Calculated properties

HSE06 run on CoPtSbO6 in P-31c finished: calculated minimum vertical gap between the valence and conduction bands = 1.11 eV
HSE06 run on α-LiUO₆As in P-1 finished: calculated minimum vertical gap between the valence and conduction bands = 4.55 eV, calculated band gap in the presence of spin-orbit coupling = 4.28 eV, calculated smallest direct gap including spin–orbit coupling (SOC) = 4.28 eV
HSE06 run on Y4Mo4O11 in Pbam finished: calculated minimum vertical gap between the valence and conduction bands = 1.03 eV
HSE06 run on MoZnTeO₆ in P2₁2₁2 finished: calculated minimum vertical gap between the valence and conduction bands = 4.26 eV, calculated band gap in the presence of spin-orbit coupling = 4.10 eV, calculated smallest direct gap including spin–orbit coupling (SOC) = 4.23 eV
HSE06 run on Rb3BaZn2F9 in P-3m1 finished: calculated minimum vertical gap between the valence and conduction bands = 6.79 eV, calculated band gap in the presence of spin-orbit coupling = 6.68 eV
HSE06 run on CdPrAsO in P4/nmm (remark: 4f levels left out) finished: calculated minimum vertical gap between the valence and conduction bands = 1.71 eV
HSE06 run on MoZnN₂ in P6₃/mmc finished: calculated minimum vertical gap between the valence and conduction bands = 2.37 eV, calculated band gap in the presence of spin-orbit coupling = 0.98 eV
r2SCAN+rVV10 run on C₂₂H₁₆N₆O₁₀Zn in P-1 finished: calculated minimum vertical gap between the valence and conduction bands = 2.26 eV
HSE06 run on MnHC₂O₃ in P2₁/c finished: calculated minimum vertical gap between the valence and conduction bands = 2.87 eV
HSE06 run on Ce₂Tl₃NaS₆ in C2/m finished: calculated minimum vertical gap between the valence and conduction bands = 1.51 eV, calculated band gap in the presence of spin-orbit coupling = 1.40 eV, calculated smallest direct gap including spin–orbit coupling (SOC) = 1.40 eV
HSE06 run on V₄Ba₂Te₃O₁₈ in C2/c finished: calculated minimum vertical gap between the valence and conduction bands = 4.25 eV, calculated band gap in the presence of spin-orbit coupling = 4.18 eV, calculated smallest direct gap including spin–orbit coupling (SOC) = 4.23 eV
HSE06 run on AcTlK₂O₄ in P2/m finished: calculated minimum vertical gap between the valence and conduction bands = 2.36 eV, calculated band gap in the presence of spin-orbit coupling = 1.76 eV, calculated smallest direct gap including spin–orbit coupling (SOC) = 2.25 eV
HSE06 run on actinium oxychloride (AcOCl) in P4/nmm finished: calculated minimum vertical gap between the valence and conduction bands = 5.82 eV, calculated band gap in the presence of spin-orbit coupling = 5.71 eV, calculated smallest direct gap including spin–orbit coupling (SOC) = 5.71 eV
HSE06 run on AgCuZnF6 in P-31c finished: calculated minimum vertical gap between the valence and conduction bands = 1.22 eV
HSE06 run on BiSAt in P2₁/m finished: calculated minimum vertical gap between the valence and conduction bands = 2.01 eV, calculated band gap in the presence of spin-orbit coupling = 0.34 eV, calculated smallest direct gap including spin–orbit coupling (SOC) = 0.62 eV
HSE06 run on Rb3KTl2I6 in C2/m finished: calculated minimum vertical gap between the valence and conduction bands = 4.20 eV, calculated band gap in the presence of spin-orbit coupling = 3.83 eV, calculated smallest direct gap including spin–orbit coupling (SOC) = 3.83 eV
HSE06 run on CdAsSe2Cl in C2/m finished: calculated minimum vertical gap between the valence and conduction bands = 1.54 eV, calculated band gap in the presence of spin-orbit coupling = 1.51 eV
HSE06 run on LaAuTe2 in Pbcm finished: calculated minimum vertical gap between the valence and conduction bands = 1.32 eV, calculated band gap in the presence of spin-orbit coupling = 1.01 eV, calculated smallest direct gap including spin–orbit coupling (SOC) = 1.12 eV
HSE06 run on CeLaSiCl₂ in P3m1 finished: calculated minimum vertical gap between the valence and conduction bands = 0.65 eV
HSE06 run on UIn₂KCl₈ in P2/m finished: calculated minimum vertical gap between the valence and conduction bands = 1.14 eV
r2SCAN+U run on V₃O₂F₆ in P-1 finished: calculated minimum vertical gap between the valence and conduction bands = 0.91 eV
HSE06 run on ordered Cd₀.₈Zn₀.₂Te in R3m finished: calculated minimum vertical gap between the valence and conduction bands = 1.57 eV, calculated band gap in the presence of spin-orbit coupling = 1.27 eV, calculated smallest direct gap including spin–orbit coupling (SOC) = 1.27 eV; vs expt.: Cd0.8Zn0.2Te (alloy, F-43m): optical gap = 1.57 eV (300 K, transmission cut-on energy, optical transmission); Cd0.8Zn0.2Te (alloy, F-43m): band gap = 1.57 eV (300 K, optical transmission cut-on)
HSE06 run on V₂AuAgS₄ in P-3m1 finished: calculated minimum vertical gap between the valence and conduction bands = 0.24 eV, calculated band gap in the presence of spin-orbit coupling = 0.24 eV
HSE06 run on C₁₁H₁₅N₅O₃S in P2₁ finished: calculated minimum vertical gap between the valence and conduction bands = 4.17 eV, calculated band gap in the presence of spin-orbit coupling = 4.14 eV
HSE06 run on Cd2OS in Pnma finished: calculated minimum vertical gap between the valence and conduction bands = 1.17 eV, calculated band gap in the presence of spin-orbit coupling = 1.14 eV
HSE06 run on MnBiRbCl₆ in P-31c finished: calculated minimum vertical gap between the valence and conduction bands = 4.77 eV, calculated band gap in the presence of spin-orbit coupling = 3.75 eV
HSE06 run on TcFr₂F₆ in Fm-3m finished: calculated minimum vertical gap between the valence and conduction bands = 5.82 eV
HSE06 run on C₁₀H₈O₄ in P-1 finished: calculated minimum vertical gap between the valence and conduction bands = 3.42 eV, calculated band gap in the presence of spin-orbit coupling = 3.37 eV
GW (G₀W₀@r2SCAN) run on Sr₂PtO₈H₈ in P2₁/c finished: calculated minimum vertical gap between the valence and conduction bands = 5.82 eV, quasiparticle weight at the valence band maximum = 0.79, Z_CBM = 0.81, calculated band gap in the presence of spin-orbit coupling = 5.75 eV, calculated smallest direct gap including spin–orbit coupling (SOC) = 5.78 eV
HSE06 run on RbCaNpCl6 in P-31c finished: calculated minimum vertical gap between the valence and conduction bands = 3.86 eV
HSE06 run on AuSe₂O₅ in C2/c finished: calculated minimum vertical gap between the valence and conduction bands = 1.86 eV, calculated band gap in the presence of spin-orbit coupling = 1.83 eV
HSE06 run on Sn₃IrS in C2/c finished: calculated minimum vertical gap between the valence and conduction bands = 0.48 eV, calculated band gap in the presence of spin-orbit coupling = 0.52 eV, calculated smallest direct gap including spin–orbit coupling (SOC) = 0.57 eV